DFT results

ordered AlP0.4As0.6 [Cm]
functional: GFN1-xTB (tight binding)
volume per atom: 21.5 Å³/atom

ordered ZnTe0.25Se0.25S0.5 [P-42m]
functional: PBEsol+D3(BJ)
volume per atom: 22.0 Å³/atom

Pb2TeS [P4/mmm]
functional: r2SCAN
volume per atom: 31.1 Å³/atom

GaInNAs [P3m1]
functional: PBEsol
volume per atom: 18.8 Å³/atom

Ag3Mg [Imm2]
functional: PBE
volume per atom: 18.1 Å³/atom
experiment: Ag3Mg (Pm-3m): volume = 17.34 Å³/atom (diffraction)

CrB-type CaSi [Cmcm]
functional: PBEsol
volume per atom: 23.0 Å³/atom
experiment: volume = 24.22 Å³/atom (diffraction)

wurtzite MgO [P63mc]
functional: rigid-ion Morse (force field)
volume per atom: 12.1 Å³/atom
experiment: MgO (Fm-3m): volume = 9.34 Å³/atom (296 K, diffraction)

In2Sc2YN5 [Immm]
functional: PBEsol
volume per atom: 12.4 Å³/atom

Cd3SeS2 [Imm2]
functional: r2SCAN
volume per atom: 26.5 Å³/atom

PbSnSi4C2Ge4 [Cm]
functional: PET-OMat-S (machine-learned potential)
volume per atom: 20.0 Å³/atom

Ga3Sb2P [Imm2]
functional: PET-OMat-S (machine-learned potential)
volume per atom: 26.7 Å³/atom

Ni2Pd [C2/c]
functional: PBEsol
volume per atom: 11.9 Å³/atom

NbLiS3 [R-3]
functional: PBEsol
volume per atom: 19.0 Å³/atom

AlInPt [F-43m]
functional: PET-MAD-S 1.6 (machine-learned potential)
volume per atom: 19.7 Å³/atom

D024 Pd3Th
functional: MACE-MPA-0 (machine-learned potential)
volume per atom: 18.7 Å³/atom

WTiAgNaO6 [R3]
functional: PBE
volume per atom: 11.9 Å³/atom

Ag4Te3 [R-3m]
functional: PET-MAD-S 1.6 (machine-learned potential)
volume per atom: 24.9 Å³/atom

Fe2CoNi2 [I4mm]
functional: MEAM (force field)
volume per atom: 11.4 Å³/atom

SnPbCs2I3Cl3 [Pmmm]
functional: PBE
volume per atom: 44.3 Å³/atom

C49-TiSi2
functional: LDA
volume per atom: 13.6 Å³/atom
experiment: TiSi2 (Fddd): volume = 14.14 Å³/atom (diffraction)

cubic Ag2O
functional: r2SCAN
volume per atom: 17.9 Å³/atom
experiment: volume = 17.50 Å³/atom (diffraction)

VTa2Si6 [C222]
functional: PET-MAD-S 1.6 (machine-learned potential)
volume per atom: 13.7 Å³/atom

ordered Ba0.5Sr0.5ZrO3 [P4/mmm]
functional: PBE
volume per atom: 14.8 Å³/atom

Ru2Ni2SiGe [P3m1]
functional: PET-OMat-S (machine-learned potential)
volume per atom: 12.5 Å³/atom

NbTiN2 [P-6m2]
functional: SevenNet-0 (machine-learned potential)
volume per atom: 10.5 Å³/atom

ordered Rb0.25Na0.75LiO [Pm]
functional: PBEsol
volume per atom: 12.3 Å³/atom

ordered Cs0.5Rb0.5SbO3 [Fm-3m]
functional: r2SCAN
volume per atom: 13.6 Å³/atom

Pt2Si [I4/mmm]
functional: PBE
volume per atom: 15.8 Å³/atom
experiment: volume = 15.49 Å³/atom (diffraction)

wurtzite AlN [P63mc]
functional: MACE-MPA-0 (machine-learned potential)
volume per atom: 10.7 Å³/atom
experiment: volume = 10.43 Å³/atom (diffraction)

PbSi2N4 [Cc]
functional: PBE
volume per atom: 12.1 Å³/atom

Ni3Pd2 [Immm]
functional: PET-OMat-S (machine-learned potential)
volume per atom: 12.7 Å³/atom

bcc V
functional: PBE
volume per atom: 13.5 Å³/atom
experiment: volume = 13.89 Å³/atom (diffraction)